Formula; Space group; Case; measured; Functional; Remark; Result
HfPtPd2; Cmcm; (001) surface plane, 6.9 Å thick film; -; HSE06; -; work function 5.05 eV
C; R-3m; Ge substituting for C (site 2 of 2), 1 in 52; -; r2SCAN+rVV10; doubtful: the cells may differ in a second way, such as a distortion that only some of them made, so their differences needn't come from the stated change; "lattice constant a 2.472 Å; lattice constant c 21.23 Å; mean distance from the doped site to its 3 nearest neighbours 1.794 Å; change in volume per atom 5.277 %"
TiMo3; Fm-3m; (110) surface, 8.8 Å film; -; EAM (force field); -; surface energy 1.94 J/m2
CsScCdBr6; P312; (11-20) surface plane, 3.5 Å thick film; -; PET-MAD-S 1.6 (machine-learned potential); -; surface energy 0.15 J/m2
t-HfO2; -; -; HfO2 (P21/c): volume = 11.53 Å³/atom (diffraction); TM; -; volume 11.0 Å³/atom
HfV6Ga6; Immm; neutral vacancy on the Ga sublattice (13-fold site), calculated in a cell of 26 atoms; -; HSE06; -; density of states within about 0.4 eV of the Fermi level 0.611 states/eV per atom
AlIn5Ga2Te4Se4; Pm; -; -; r2SCAN+D3(BJ); -; "hole mass (harmonic mean over directions) 0.301 m_e; energy of mixing from In3GaTe2Se2 and Al3GaTe2Se2 in the R3m structure -3.392 meV/atom"
Nb2Co; -; (101) film, roughly 10 angstroms thick; -; HSE06; -; density of states within about 0.2 eV of the Fermi level 0.744 states/eV per atom
Ba5SnS6; C2/m; neutral Ar interstitial, 36-atom cell, from the pure elements; -; PET-OMat-S (machine-learned potential); -; formation energy 2.21 eV
ScAgP2Se6; P-31c; -; a = 6.463, c = 13.349 Å (298 K, powder X-ray diffraction); HSE06+D3; -; "lattice constant a 6.474 Å; lattice constant c 13.72 Å; density 4.592 g/cm³; mean distance to the nearest neighbour 2.310 Å; mean spacing of the layers 6.861 Å"
K2PdSe2; Immm; -; -; r²SCAN; -; "theoretical widest gap near the Fermi level 1.037 eV; theoretical gap between filled and empty levels 1.037 eV"
Au4InBiSb2; I4/mmm; neutral In-on-Bi antisite, calculated in a cell of 32 atoms; -; PBEsol; -; density of states within about 0.4 eV of the Fermi level 0.453 states/eV per atom